Crystal	Symmetry	Case	Method	V/N [Å3/atom]	measured
PbAu₂	Fd3̄m	-1% (001) biaxial strain	PET-OMat-S (machine-learned potential)	22	unstrained PbAu2 (Fd-3m): volume = 20.75 Å³/atom (diffraction)
Sn₂Cu₂AuAg₃	Amm2	P = 15 GPa	PBE	16	-
NdAlGe	I41md	-	LDA	21	-
Zr₂HfBa₃O₉	P4/mmm	-	SevenNet-0 (machine-learned potential)	15	-
ZrHfCN	R3m	-	SevenNet-0 (machine-learned potential)	12	-
Si₂CGe	Cm	-	PET-OMAD-S (machine-learned potential)	15	-
CuPt-type AlInP₂	-	+0.75% uniaxial strain parallel to [112̄0]	GFN1-xTB (tight binding)	24	-
Hg₃Zn₂SeTe₄	Imm2	-	Stillinger-Weber (force field)	30	-